CuAlP2Se6 (space group R3) by r2SCAN => shear modulus G 15 GPa, modulus of elasticity in tension 37 GPa
Zr3As2N2 (space group P-3m1) by PBEsol => incompressibility 164 GPa
Ca5Mg4V6O24 (space group Fddd) by HSE06 => calculated smallest direct gap 4.95 eV, density ρ 3.43 g/cm^3, formation energy with respect to competing phases -21 meV atom⁻¹; vs experimental value: Ca5Mg4V6O24 (Ia-3d): optical gap 2.59 eV (powder, undoped, UV-vis diffuse reflectance)
AlOs4Hf2Sb (space group P4/mmm), (211)-oriented surface by r2SCAN (remark: may be polar) => surface energy 2.71 J/m2
VS2 (space group P31m) by HSE06 => calculated energy gap 0.59 eV
ordered HgTe0.25Se0.5S0.25 (space group I-42m), neutral mercury monovacancy, in the mercury-rich limit by r²SCAN+rVV10 => E_f 1.47 eV
Hf9RbN10 (space group P-6m2) by r2SCAN => elongation ratio of the Wulff shape 1, surface area fraction of the dominant form on the equilibrium crystal shape 81 %, energy of formation for a particle 5 nanometres in size -1.689 eV/atom
TaAgCs2Te4 (space group Fddd) by HSE06 => calculated smallest direct gap 2.34 eV, calculated E_g (with SOC) 2.09 eV
Ta3Co2NiTe6 (space group P31m) by r²SCAN+rVV10 => cell volume per atom 23.8 Å³/atom
Ac4O5Te (space group P-3m1), (01-13)-oriented surface by r2SCAN => surface energy 0.70 J/m2
Au2Rh3Zr (space group P-3m1) by r2SCAN => net magnetization 0.00 μ_B/atom
Al3CdAg4 (space group P3m1) by r2SCAN => shear modulus G 39 GPa, modulus of elasticity in tension 103 GPa
ThZnN2 (space group Pnma) by r2SCAN => shear modulus G 89 GPa, modulus of elasticity in tension 228 GPa
Ti4Cu3Te8 (space group P-3m1), (0001)-oriented surface, slab: large by r2SCAN => H2O adsorption energy (r2SCAN) -0.67 eV, NH3 adsorption energy (r2SCAN) -1.10 eV, r²SCAN relative adsorption energy ΔΔE_ads(H2O − NH3) 0.43 eV
A15 IrMo3, (321)-oriented surface by r2SCAN => workfunction 4.29 eV
ordered Cd0.5Zn0.5P2 (space group C222_1) by r²SCAN+rVV10 => shear modulus G 37 GPa, modulus of elasticity in tension 95 GPa
PtNi2 (space group Cmcm) by r2SCAN => net magnetization 0.66 μ_B/atom
Sn8In3Rh9K3 (space group P-6m2) by r²SCAN+rVV10 => incompressibility 40 GPa
LiSc12N6H11F30 (space group P1) by r2SCAN => cell volume per atom 12.0 Å³/atom
Pd2Ca3 (space group R-3), (10-11)-oriented surface by RPBE (remark: on (10−11), nearest to Pd) => E_ads(dissociated N2, adjacent fragments, RPBE) 0.92 eV
Ga6PdLa (space group P4/mmm), (101)-oriented surface by r2SCAN => workfunction 3.65 eV
PbPtTe (space group P213) by r2SCAN => net magnetization 0.00 μ_B/atom
InBS3 (space group R-3c) by r²SCAN+rVV10 => net magnetization 0.00 μ_B/atom
ZnCs3F5 (space group I4/mcm) by r2SCAN => cell volume per atom 22.2 Å³/atom
Bi3SbS6 (space group Pmc2_1) by r²SCAN+rVV10 => calculated smallest direct gap 1.50 eV
Y3BO6 (space group Pnma), (110) surface by r2SCAN => ionization potential (IP) 6.05 eV
YPd2Ga (space group P63/mmc) by PBEsol => incompressibility 120 GPa
ScRhTe (space group F-43m), (110) surface, sites: 1 by the study of adsorption in the RPA (on RPBE's orbitals and r²SCAN+rVV10's structures) => RPA adsorption energy of H -0.26 eV
La5Si3O13 (space group P6_3/m), (10-10)-oriented surface by r2SCAN => surface energy 0.53 J/m2
quartz-type GaPO4 by HSEsol => cell volume per atom 12.8 Å³/atom; vs experimental value: volume 12.60 Å³/atom (173 K, diffraction)
SrSnAs2 (space group R-3m), (0001) surface by r²SCAN+rVV10 => workfunction 4.01 eV
Mg2PI (space group P-3m1) by HSE06 => cell volume per atom 26.4 Å³/atom